Computed values

compound	space group	case	experiment	functional	remark	result
CsH2I	Pmmn	-	-	DFT (PBEsol)	-	lowest optical phonon at the zone centre (negative if imaginary) -167.7 cm⁻¹; onset of strong absorption (10 per μm) 4.630 eV; reflectance at 589 nm 9.428 %; refractive index at 589 nm 1.886; extinction coefficient at 589 nm 0.000; refractive index at 193 nm 2.032
Pb2TiNbO6	P4/mmm	-	-	r2SCAN meta-GGA	-	density of states within about 0.4 eV of the Fermi level 0.266 states/eV per atom
Co2Pd	No. 189	(10-10) slab, 7.8 Å film	-	HSE06 hybrid DFT	doubtful: the cells may be in different spin or electronic states, so their differences needn't come from the stated change	net moment 1.4 μB per atom
BaAg2BSe4	No. 121	(100) slab, 17.0 Å film	-	SevenNet-0 (machine-learned potential)	-	surface energy 0.2 J/m²
W2TiMoTe8	No. 25	neutral vacancy on the Te sublattice (next to 2 Mo and 1 W), 24-atom cell, from the pure elements	-	r2SCAN+rVV10	-	defect formation energy 3.3 eV
Cd3HgSe4	No. 31	(110) slab, 11.3 Å film	-	HSE06 hybrid DFT	-	surface energy 0.2 J/m²
NaCd2InS4	No. 121	(100) slab, 9.0 Å film	-	DFT-LDA	-	electron affinity 4.5 eV
Cu2HfS2Se	No. 12	-	-	HSE06 hybrid DFT	-	lattice constant a 18.78 Å; lattice constant b 3.799 Å; lattice constant c 6.873 Å; density 6.120 g/cm³; mean distance to the nearest neighbour 2.340 Å; β of the conventional cell 96.93 °
GaAl5	No. 164	(10-10) slab, 4.9 Å film	-	HLE17	-	density of states within about 0.2 eV of the Fermi level 0.509 states/eV per atom
MgSc3Fe2	No. 123	(110) slab, 8.8 Å film	-	r2SCAN meta-GGA	-	mean distance to the nearest neighbour 2.684 Å; distance between the film's outermost nuclei 7.582 Å; shortest distance between two atoms 2.572 Å
AlSnO3	No. 162	substitutional Cd impurity at the Al site, 1 in 6	-	WC	-	net spin moment of the cell 1 μB; largest spin moment on one atom 0.131 μB
Sc2MoSi2	No. 127	-	-	HSE06 hybrid DFT	-	calculated band gap 0.0 eV
YNbIr2Sb2	Pmn21	(010) surface, 9.0 Å film	-	r2SCAN meta-GGA	doubtful: the gap is so narrow that the bands may be crossed or inverted	calculated smallest direct gap 0.204 eV
MgMnVP2O8F2	No. 2	neutral vacancy on the P sublattice, 30-atom cell	-	vdW-DF-cx	-	calculated widest gap near the Fermi level 0.728 eV; calculated gap between filled and empty levels 0.238 eV
NaO	Cmce	(110) surface, 6.4 Å film	-	r2SCAN+D3(BJ)-ATM	-	electron affinity 0.9 eV
stannite Cu2FeSnS4	-	-	-	PBEsol+DMFT	not the ground state	largest lasting moment of a d shell in the paramagnet 3.078 μB; largest instantaneous moment of a d shell 3.184 μB
Rb2HgGeSe4	No. 82	-	-	r2SCAN meta-GGA	-	volume 33 Å³ per atom
KAgSe	No. 129	(100) slab, 17.8 Å film	-	r2SCAN+D3(BJ)-ATM	-	ionization potential 3.6 eV
epsilon-Fe5Al8	-	substitutional Mo impurity at the Al site (12-fold site), 1 in 16	-	PBEsol+DMFT	-	largest lasting moment of a d shell in the paramagnet 1.254 μB; largest instantaneous moment of a d shell 2.020 μB
TiTaPtAl3	No. 38	(110) slab, 8.2 Å film	-	HISS	-	work function 4.2 eV
Ta3Mo2	No. 166	substitutional Ti impurity at the Ta site (next to 7 Mo and 7 Ta), 1 in 21	-	r2SCAN meta-GGA	-	density of states within about 0.4 eV of the Fermi level 0.764 states/eV per atom
YZnAsO	No. 166	-	YZnAsO (P4/nmm): band gap = 1.9 eV (optical)	HISS	-	calculated smallest direct gap 1.782 eV; hole mass (harmonic mean over directions) 0.308 m_e
WPd12	No. 204	neutral vacancy on the Pd sublattice, 26-atom cell, W-rich	-	r2SCAN+SOC	doubtful: it includes the strain energy of another functional's geometry	defect formation energy 1.4 eV
TaVMo	No. 74	-	-	DFT (PBEsol)	-	volume 16 Å³ per atom
YWC2	Pnma	(110) surface, 7.2 Å film	-	DFT-LDA	-	work function 4.0 eV
Ra2HgAs2	No. 127	substitutional Si impurity at the As site, 1 in 12	-	r2SCAN meta-GGA	-	density of states within about 0.4 eV of the Fermi level 0.384 states/eV per atom
Ni7Ge	No. 187	substitutional Co impurity at the Ni site (site 1 of 3), 7.14% Co	-	PBEsol+DMFT	-	largest lasting moment of a d shell in the paramagnet 1.219 μB; largest instantaneous moment of a d shell 1.734 μB
CdHgZn2Se4	No. 6	-	-	WC	doubtful: the gap is so narrow that the bands may be inverted	mean electron mass 0.03 electron masses
AuO	No. 14	(110) slab, 14.0 Å film	-	HSE06 hybrid DFT	doubtful: it includes the strain energy of another functional's geometry	surface energy 1.1 J/m²
Cu4In4TeSe3S4	No. 1	-	-	PBEsol+U	-	calculated band gap 0.0 eV
LaCu2P2	P4/nmm	(100) surface, 6.3 Å film	-	HSE06 hybrid DFT	-	density of states within about 0.2 eV of the Fermi level 0.288 states/eV per atom
Sc3MnAl3Si2	No. 189	(10-10) slab, 22.8 Å film	-	DFT (PBEsol)	not the ground state	work function 3.4 eV